Ni2NbCd [P4/mmm], on the lattice of CdNbPt2 by DFT-PBEsol => density of states within about 0.2 eV of the Fermi level 0.778 states/eV per atom
Ir4NbMg3 [P4/mmm] by DFT-r2SCAN => density 12.92 g/cm³, mean distance to the nearest neighbour 2.687 Å, lattice constant a 4.389 Å, lattice constant c 6.236 Å, mean distance from the Nb site to its 8 nearest neighbours 2.683 Å
ordered In0.2Ga0.8P0.6As0.4 [I-4m2] by DFT-PBEsol => volume 22.1 Å³/atom
SnPbSe2 [P4/mmm], +0.8% biaxial strain in the (001) plane by PET-OMAD-S (machine-learned potential) => lowest optical phonon at the zone centre (negative if imaginary) -47.33 cm⁻¹
Cu2ScYSi2 [Imm2] by DFT (LDA) => density of states within about 0.4 eV of the Fermi level 0.479 states/eV per atom
Al2Cu2Rh [Cm] by DFT-r2SCAN => density 7.262 g/cm³, mean distance to the nearest neighbour 2.518 Å, lattice constant a 8.487 Å, lattice constant b 3.542 Å, lattice constant c 5.987 Å, β of the conventional cell 133.8 °
CsCl-type GaCo, +2% uniaxial strain along [001] by DFT-r2SCAN => volume 11.5 Å³/atom; vs expt.: unstrained GaCo (Pm-3m): volume 11.92 Å³/atom (diffraction)
Ni2YSi2 [I4/mmm], +2% biaxial strain in the (110) plane, other dimensions held by DFT-r2SCAN => mean distance to the nearest neighbour 2.461 Å, shortest distance from Ni to its first shell of neighbours 2.312 Å, longest distance from Ni to its first shell of neighbours 2.312 Å
AlZnPdRh [P4mm], at 3 GPa by HISS => calculated band gap 0.00 eV
InAgMg2Te4 [I-42m] by DFT-r2SCAN => lattice constant a 6.518 Å, lattice constant c 12.79 Å, density 4.779 g/cm³, mean distance to the nearest neighbour 2.801 Å
InScS2 [R-3m] by DFT-HSE06 => elastic Debye temperature 310.8 K
ZnCu2Ti3 [P4/mmm], on the lattice of Sc3Cu2Zn by DFT-PBEsol => net moment 0.31 μB/atom